DFT results

Compound, Space group, observed, Method, Result
CsGdCdSe3, Cmcm, -, rVV10, spin moment of Gd 6.88 μB
GdFeO3, Pnma, -, r2SCAN+rVV10, spin moment of Gd 6.85 μB; spin moment of Fe 3.79 μB
rocksalt GdN, -, "GdN (Fm-3m): ordered moment = 7 μB (film, 79.4 nm, for Gd, SQUID saturation magnetisation)", optB86b-vdW, spin moment of Gd 6.86 μB
GdPd3, Pm-3m, -, r2SCAN, spin moment of Gd 7.03 μB
CsGdHgSe3, Cmcm, -, r2SCAN+rVV10, spin moment of Gd 6.99 μB
GdPt, Pnma, -, rev-vdW-DF2, spin moment of Gd 6.96 μB
GdRu2, P63/mmc, -, r2SCAN+D4, spin moment of Gd 7.17 μB; spin moment of Ru 0.63 μB
GdScO3, Pnma, -, vdW-DF3-opt2, spin moment of Gd 6.79 μB